Calculated properties

We ran PBEsol on TaNi (P4/nmm) (remark: without LO-TO splitting) and found that its highest-frequency Γ mode without LO–TO splitting is 226 1/cm. When In5As3SO2 (No. 25) (+1.6% axial strain along [100] at fixed cross-section) is calculated with PET-OMat-S (machine-learned potential) (remark: without LO-TO splitting), the highest-frequency Γ mode without LO–TO splitting is 466 1/cm. We ran r2SCAN on RbHg2InSe4 (I222) (remark: without LO-TO splitting) and found that its highest-frequency Γ mode without LO–TO splitting is 241 1/cm. We ran EAM (force field) on Ti2TaCu6 (No. 191) (remark: without LO-TO splitting) and found that its highest-frequency Γ mode without LO–TO splitting is 254 1/cm. When K2CaCdSb2 (No. 115) (+2.4% axial strain along [100] at fixed cross-section) is calculated with PET-MAD-S 1.6 (machine-learned potential) (remark: without LO-TO splitting), the highest-frequency Γ mode without LO–TO splitting is 203 1/cm. When KLi2Sb (No. 166) is calculated with LDA (remark: without LO-TO splitting), the highest-frequency Γ mode without LO–TO splitting is 402 1/cm. When Ru2RhPt (No. 10) is calculated with SevenNet-l3i5 (machine-learned potential) (remark: without LO-TO splitting), the highest-frequency Γ mode without LO–TO splitting is 205 1/cm. When TiRuAl (No. 189) is calculated with MACE-MPA-0 (machine-learned potential) (remark: without LO-TO splitting), the highest-frequency Γ mode without LO–TO splitting is 294 1/cm. When SrCa5O6 (No. 12) is calculated with PBEsol (remark: without LO-TO splitting), the highest-frequency Γ mode without LO–TO splitting is 468 1/cm. When Co4PtNi (P6/mmm) (at 12 GPa) is calculated with PBEsol (remark: without LO-TO splitting), the highest-frequency Γ mode without LO–TO splitting is 323 1/cm. When K6Hg3O (No. 12) (pressurized to 3 GPa) is calculated with r2SCAN (remark: without LO-TO splitting), the highest-frequency Γ mode without LO–TO splitting is 315 1/cm. We ran HSE06 on MoPt3Al2 (P4/mmm) (remark: without LO-TO splitting) and found that its highest-frequency Γ mode without LO–TO splitting is 361 1/cm. We ran PBEsol on BiInS3 (No. 11) (+0.8% isotropic strain within the (010) plane) (remark: without LO-TO splitting) and found that its highest-frequency Γ mode without LO–TO splitting is 289 1/cm. When mercury gallium selenide (No. 111) is calculated with HSE06 (remark: without LO-TO splitting), the highest-frequency Γ mode without LO–TO splitting is 268 1/cm. We ran r2SCAN on silicon carbide (No. 156) (ε_biax = +3% in the (11-20) plane, all other strains zero) (remark: without LO-TO splitting) and found that its highest-frequency Γ mode without LO–TO splitting is 874 1/cm. When unstrained SiC (3-layer polytype, F-43m) is measured, the highest zone-centre phonon is 795 cm⁻¹ (Raman). When TlAlS2 (No. 140) is calculated with PET-OMat-S (machine-learned potential) (remark: without LO-TO splitting), the highest-frequency Γ mode without LO–TO splitting is 477 1/cm. When MnP-type nickel germanide is calculated with HSE06 (remark: without LO-TO splitting), the highest-frequency Γ mode without LO–TO splitting is 277 1/cm. When Mg2AuGaSe4 (I-42m) (at 8 GPa) is calculated with HSE06 (remark: without LO-TO splitting), the highest-frequency Γ mode without LO–TO splitting is 345 1/cm. When paraelectric barium aluminate (under uniaxial strain of -0.75% in the [1-100] direction) is calculated with r2SCAN (remark: without LO-TO splitting), the highest-frequency Γ mode without LO–TO splitting is 969 1/cm. We ran r2SCAN on PbSi3 (No. 12) (constrained to the GeSi3 lattice) (remark: without LO-TO splitting) and found that its highest-frequency Γ mode without LO–TO splitting is 606 1/cm. We ran r2SCAN on InGa3AsSb3 (No. 156) (constrained to the InGa3PSb3 lattice) (remark: without LO-TO splitting) and found that its highest-frequency Γ mode without LO–TO splitting is 252 1/cm. We ran PBEsol on silver zinc tin sulfide (No. 121) (+1.5% isotropic strain within the (001) plane) (remark: without LO-TO splitting) and found that its highest-frequency Γ mode without LO–TO splitting is 321 1/cm. We ran r2SCAN on WPt3 (No. 221) (remark: without LO-TO splitting) and found that its highest-frequency Γ mode without LO–TO splitting is 158 1/cm. When Mg4SiGeO8 (P3m1) is calculated with PBEsol (remark: without LO-TO splitting), the highest-frequency Γ mode without LO–TO splitting is 927 1/cm.